crystal	symmetry	case	method	remark	result	experimental value
TaWMo2C4	P3m1	(11-20) surface, 7.3 Å film	GGA-PBEsol	-	workfunction 4.4 eV	-
Nb-Mo compound NbMo₄	-	slab model of the (010) surface, ≈9-Å-thick layer, film plane {110} in the underlying cubic frame	GGA-PBEsol	-	DOS within ~0.2 eV of EF 0.858 states/eV per atom	-
SrAg2GeSi	I4mm	(100) surface, 8.7 Å film	HISS	-	workfunction 3.7 eV	-
niobium molybdenum oxide Nb₂MoO₈	P1, #1	Zr_{Nb} defect (site 2 of 2), 1-in-6 replacement	r²SCAN	doubtful	energy of substitution 0.3 eV	-
Sr-Cu compound Sr₂Cu	I4/mmm, #139	(101) surface, 11.0 Å thick film	r2SCAN+D3(BJ)	-	surface formation energy 0.6 J m-2	-
scheelite CrErO₄	-	-	MACE-MPA-0 (machine-learned potential)	-	cell volume per atom 12 Å³/atom	CrErO4 (I41/amd): volume = 12.89 Å³/atom (diffraction)
Ag2SiSe3	Cmc21	(100) surface, 18.0 Å film	GGA-PBEsol	-	valence band maximum below the vacuum level 5.3 eV	-
calcium palladium indium germanide Ca₃Pd₂In₃Ge	P6̄2m, #189	-	GGA-PBEsol	-	GH 30.91 GPa; Young's modulus E in the Hill approximation 79.45 GPa; C11 107.1 GPa; C12 47.32 GPa; C13 42.45 GPa; C33 82.44 GPa	-
Ca-Pd-Au compound Ca₈PdAu₅	I4̄, #82	Caᵢ× defect, 28-atom host supercell	vdW-DF-C09	-	DOS within ~0.4 eV of EF 0.570 states/eV per atom	-
B2 AlSc	-	-	WC	-	calculated E_gap 0.0 eV	-
MgPb3S4	C2/m	Sb substituting for Mg, 1 in 6	TM	-	calculated energy gap between occupied and unoccupied states 0.000 eV	-
I₂Mg₂Se	P3̄m1, #164	2D slab, 2-layer slab	SevenNet-l3i5+D3(BJ) (machine-learned potential)	-	cleavage energy 0.2 J m-2	-
PtAg	R-3m	(10-11) surface, 9.6 Å film	MS-PBEl	-	calculated E_gap 0.0 eV	-
GeIn₂S₅	P1, #1	-	HSE	-	lattice parameter a 6.258 Å; lattice constant b 6.447 Å; lattice constant c 6.541 Å; mass per unit volume 3.325 g/cm³; average nearest-neighbour interatomic distance 2.276 Å; mean Ge–neighbor distance (4 nearest neighbors) 2.232 Å	-
CN₂NbTi₂	I4/mmm, #139	-	HSE	-	DOS within ~0.4 eV of EF 0.298 states/eV per atom	-
Mn-Ru-Co-Ga compound MnRuCoGa	F4̄3m, #216	Ge_{Ga} defect, 1-in-8 replacement	r²SCAN	doubtful	lattice parameter a 5.865 Å; average distance from the dopant site to its 8 nearest neighbors 2.503 Å; relative variation of the volume per atom 1.253 %	-